Calculated properties

C10H7Sb3 [P-1] by HSE06+D3 => volume 16.2 Å³ per atom
C22H24S2 [No. 2], at p = 1.5 GPa by HSE06+D3 (remark: doubtful) => electron effective mass 4.44 electron masses
NiMoF6 [No. 148], uniaxial strain ε = -1.2% along [0001] by PBEsol => volume 12.7 Å³ per atom
Zr2TiSe6 [No. 162] by rev-vdW-DF2 => formation energy -1.28 eV per atom
Mg6Ir4ZnCdSi4 [Cm] by r2SCAN => formation energy -0.60 eV per atom
Ni9AuSn2 [P4/mmm] by r2SCAN => lattice constant a 3.686 Å, lattice constant c 11.05 Å, density 10.65 g/cm³, mean distance to the nearest neighbour 2.598 Å
AlB4N5 [I-4] by PBEsol => electron effective mass 0.41 electron masses
Cd4Pb3S6Se [No. 160] by HSE06 (remark: doubtful: it includes the strain energy of another functional's geometry) => formation energy -0.56 eV per atom
ordered In0.2Ga0.2Al0.6P [No. 160], under biaxial strain of +1.2% in the (0001) plane by LDA => electron effective mass 0.14 electron masses
Ca2CoCuN2 [Pmmm] by PET-OMat-S (machine-learned potential) => formation energy -0.60 eV per atom
PbCdS2 [P3m1], at 0.5 GPa by r2SCAN (remark: doubtful) => hole mass (harmonic mean over directions) 0.698 m_e
MgAgAlSe3 [No. 8] by GW (G0W0 from HSE06) => theoretical smallest direct gap 2.479 eV
ordered Ba0.25Sr0.75TiO3 [No. 38], using the BaSr3Zr4O12 cell parameters by PBEsol => electron effective mass 0.73 electron masses
μ-Mo6Co7 by PBEsol => formation energy -0.07 eV per atom
Fe4PtPd [No. 216], uniaxial strain ε = +1% along [001] by PBEsol+DMFT => largest lasting moment of a d shell in the paramagnet 2.012 μB, largest instantaneous moment of a d shell 2.463 μB
Ta2Ni3PdAu2 [No. 72], Ibam configuration, 25% heteroatomic pairs by HISS => theoretical band gap 0.00 eV
C8H12N4 [No. 2], at p = 2 GPa by PET-OMAD-S+D3(BJ) (machine-learned potential) => lowest optical phonon at the zone centre (negative if imaginary) 89.67 cm⁻¹
MgGa2O4 [Cmce] by r2SCAN => electron effective mass 0.31 electron masses
SrPbPI [Pmm2], on the lattice of SrPbPBr by rVV10 => median energy of the optical transitions 3.391 eV
MnRh2WO8 [No. 65], -3.6% (100) biaxial strain, out-of-plane dimension fixed by r2SCAN => magnetic moment 0.26 μB per atom
Ba3Au2Zn2P4 [No. 164] by PBEsol => density of states within about 0.4 eV of the Fermi level 0.196 states/eV per atom
SnHg3S4 [No. 215], under biaxial strain of +2% in the (001) plane by PET-OMAD-S+D3(BJ) (machine-learned potential) => volume 26.3 Å³ per atom
In5B3As5Sb3 [R3m] by PBEsol => formation energy 0.37 eV per atom
γ′-Ni3Al [Pm-3m] by LDA => density of states within about 0.2 eV of the Fermi level 1.054 states/eV per atom, mean Fermi velocity 2.208 10⁵ m/s, spin polarisation near the Fermi level -18.65 %, largest spin moment on one atom 0.161 μB; vs experiment: ordered moment 0.075 μB (cubic Cu3Au type (L1_2), for Ni, magnetisation)